Computed values

According to r2SCAN+rVV10, LiSiB (P63mc) has a magnetic moment of 0.00 μB/atom.
According to G0W0 with spin-orbit coupling, PbTi2O6 (Pbcn) has a calculated band gap of 3.25 eV.
At the DFT-r2SCAN level, the (10-14) surface of Ba2BiSbO6 (R-3) shows a surface energy of 0.70 J/m2.
At the r2SCAN+U level, MnF3 (C2/c) shows a density of 3.67 g/cm³ and an energy above competing phases of -82 meV/atom. In the lab, MnF3 (C2/c) shows a density of 3.701 g/cm³ (monoclinic, VF3 type, powder, 291 K, X-ray diffraction).
At the ensemble Monte Carlo (on r2SCAN's valleys corrected by HSE06) level, CdAlSbTe (R3m) shows a fall of the electrons' velocity between the field of its maximum and twice that field of 23 %, a maximum drift velocity of electrons of 1.30 10⁷ cm/s, a field at which electrons reach 90% of their maximum velocity of 6.4 kV/cm, an electron mobility along the field by Monte Carlo of 2200 cm²/(V s), a field at the electrons' peak velocity of 8.8 kV/cm and a mean energy of electrons at 100 kV/cm of 0.543 eV.
At the DFT-HSE06 level, Mg4ZrN4 (P-1) shows a calculated least direct gap of 2.55 eV.
According to linear response in r2SCAN, rocksalt ScS has an electron-phonon coupling λ in r2SCAN of 0.87. Experiment gives it an electron–phonon coupling constant of 0.61 (rocksalt, ceramic, by McMillan's formula, specific heat with McMillan formula).
At the r2SCAN+rVV10 level, PbSb2Te4(0001) (R-3m) shows a surface energy of 0.16 J/m2.
According to an optimally tuned hybrid (PBE-based, with a spin-orbit correction), wurtz-kesterite Ag2ZnSiS4 has a calculated excess of the least direct gap over the band gap, by the optimally tuned hybrid of 0.11 eV.
According to a learned potential, harmonic, on a structure that the potential relaxed and DFT didn't, Nb3S2 (I4/mmm) has a lowest optical phonon at Γ (negative if imaginary) by a learned potential of 83 cm⁻¹, a highest phonon at Γ without the LO shift by a learned potential of 326 cm⁻¹, a lowest phonon among the waves that double the cell (negative if imaginary) by a learned potential of 51 cm⁻¹, a most imaginary phonon (negative, or 0 if there is none) by a learned potential of 0 cm⁻¹, a top of the phonon spectrum by a learned potential of 344 cm⁻¹ and a mean phonon frequency by a learned potential of 216 cm⁻¹.
According to r2SCAN+U, CrHf2O6 (P-1) has a bulk modulus of 232 GPa.
According to r2SCAN, from the optical spectrum, Nd2IrAg (P21/m) (wavelength: 300, thickness: 10) has a plasma energy of the free electrons of 3.68 eV.
At the HSE06, with r2SCAN's spin-orbit correction level, BaYAgSe3 (Cmcm) shows a calculated band gap in the photodiode of 1.99 eV.
According to Boltzmann equation in r2SCAN, RbSc(SeO3)2 (P63mc) has a mean width of the phonons, as a share of their frequency, at 300 K by the Boltzmann equation in r2SCAN of 12.52 %.
At the PBEsol, with independent particles level, BaPtBi (P-6m2) (gap: HSE06, wavelength: 365, period: 100, width: 30, height: 150) shows a film's refractive index n at 365 nm of 2.37 and a film's extinction coefficient k at 365 nm of 2.04.
According to strained cells' levels (r2SCAN, without spin-orbit coupling), AgCuZnSiTe4 (I-4) (temperature: 600, bands: hse06, carriers: holes, doping: 19) has a holes' deformation potential of 2.4 eV.
According to r2SCAN, quasi-harmonic to first order, HgTi3N2 (P63/mmc) has a mean linear thermal expansion at 300 K by r2SCAN of 7.98 10⁻⁶/K, a mean linear thermal expansion from 300 to 1000 K by r2SCAN of 9.1 10⁻⁶/K, a mean Grüneisen parameter at 300 K by r2SCAN of 1.60 and a thermal pressure coefficient at 300 K by r2SCAN of 4.25 MPa/K.
At the DFT-r2SCAN level, CuGeAsTe (Pmn21) (temperature: 300) (remark: without scattering by electrons; metallic, and in good metals electrons carry most of the heat; the lattice part leaves out scattering by electrons, so may be too high) shows a lattice thermal conductivity in its best direction at 300 K by the Boltzmann equation in r2SCAN of 10.86 W/(m K), a mean lattice thermal conductivity with one isotope of each element at 300 K by the Boltzmann equation in r2SCAN of 10.35 W/(m K), a lattice thermal conductivity along a at 300 K by the Boltzmann equation in r2SCAN of 10.86 W/(m K), a lattice thermal conductivity along b at 300 K by the Boltzmann equation in r2SCAN of 10.39 W/(m K) and a lattice thermal conductivity along c at 300 K by the Boltzmann equation in r2SCAN of 9.11 W/(m K).
At the r2SCAN+rVV10 level, CaI2 (P-3m1) shows a lattice thermal conductivity along a at 300 K by the Boltzmann equation in r2SCAN of 3.04 W/(m K), a lattice thermal conductivity along b at 300 K by the Boltzmann equation in r2SCAN of 3.04 W/(m K), a lattice thermal conductivity along c at 300 K by the Boltzmann equation in r2SCAN of 0.72 W/(m K), a free path beyond which half of the heat is carried at 300 K by the Boltzmann equation in r2SCAN of 17.8 nm, a mean lattice thermal conductivity with one isotope of each element at 300 K by the Boltzmann equation in r2SCAN of 2.28 W/(m K) and a share of the heat-carrying phonons' scattering that is by four-phonon collisions at 300 K by the Boltzmann equation in r2SCAN of 16.7 %.
At the DFT-PBEsol level, V3Fe (Pm-3n) shows a bulk modulus of 235 GPa.
At the DFT-HSE06 level, SrPrVO4 (I4mm) (remark: 4f moments left out) shows a magnetic moment of 0.00 μB/atom.
According to DFT-r2SCAN, PdO2 (P42/mnm) has a density of 7.16 g/cm³, an energy above competing phases of 48 meV/atom, a cohesive energy of 3.65 eV/atom and a states at Fermi level of 0.63 per eV per atom. Experimentally, PdO2 (P42/mnm) has a density of 7.44 g/cm³ (rutile, powder, pycnometric).
According to DFT-r2SCAN, Ba2BiInS5(010) (Cmc21) has a surface energy of 0.48 J/m2.
According to DFT-r2SCAN, Cu12Al3Si(201) (P4/mmm) has a surface energy of 1.61 J/m2.